DFT results

compound, symmetry, case, method, volume [Å^3/atom], experiment
trigonal SrGaSiH, No. 156, +1% equibiaxial strain in (0001), PBEsol, 18.2, unstrained SrGaSiH (P3m1): volume 19.00 Å³/atom (diffraction)
NaCl-type SrO, -, P = 3 GPa, PBEsol, 16.4, SrO (Fm-3m) at ambient pressure: volume 14.99 Å³/atom (diffraction)
fluorite-type PtAl2, Fm-3m, -, MEAM (force field), 17.6, volume 17.20 Å³/atom (diffraction)
tetragonal TaRhRu2, No. 123, -, r2SCAN, 14.5, -
AlAs, -, -1.6% equibiaxial strain in (110), PBE+D4, 22.3, unstrained AlAs (F-43m): volume 22.67 Å³/atom (diffraction)
V, Im-3m, +1.5% biaxial strain in the (110) plane, MEAM (force field), 14.1, unstrained V (Im-3m): volume 13.72 Å³/atom (diffraction)
tetragonal ScInN2, No. 123, -1% equibiaxial strain in (001), r2SCAN, 12.0, -
α-LiAlO2, R-3m, -, rigid-ion Morse (force field), 7.9, LiAlO2 (P41212): volume 10.52 Å³/atom (diffraction)
rhombohedral VNbCB, No. 160, -, PBE, 10.6, -
half-Heusler LiInGe, -, -, SCAN, 20.8, -
tetragonal TiMoC, No. 119, -, PET-MAD-S 1.6 (machine-learned potential), 12.9, -
tetragonal B2NAs, No. 115, -1% equibiaxial strain in (001), optB86b-vdW, 9.5, -
rock-salt SrS, Fm-3m, -0.5% uniaxial strain along [001], MACE-MPA-0 (machine-learned potential), 27.7, unstrained SrS (Fm-3m): volume 27.14 Å³/atom (diffraction)
trigonal TaMoCN, No. 156, -, PBEsol, 10.5, -
trigonal La2Te2S, No. 164, -, PBEsol, 34.5, -
cubic Ca4Se3S, No. 221, -, PBEsol, 24.6, -
tetragonal TiTa2Ru3, No. 123, -, r2SCAN+SOC, 15.3, -
tetragonal Sc2BC2, No. 139, -, AM05, 11.6, -
alpha2-Ti3Al, -, -, PET-OMat-S (machine-learned potential), 16.7, "volume 16.72 Å³/atom (300 K, diffraction)"
cubic NaH, No. 225, P = 6 GPa, r2SCAN, 11.6, NaH (Fm-3m) at ambient pressure: volume 14.53 Å³/atom (diffraction)
trigonal InAlPSb, No. 156, -, PBE, 28.1, -
Pd, -, +1.5% equibiaxial strain in (001), r2SCAN, 15.0, unstrained Pd (Fm-3m): volume 14.71 Å³/atom (diffraction)
zinc blende BP, No. 216, +0.8% uniaxial strain parallel to [001], r2SCAN, 11.7, unstrained BP (F-43m): volume 11.77 Å³/atom (diffraction)
cubic ZrTi3N4, No. 221, -, LDA, 9.8, -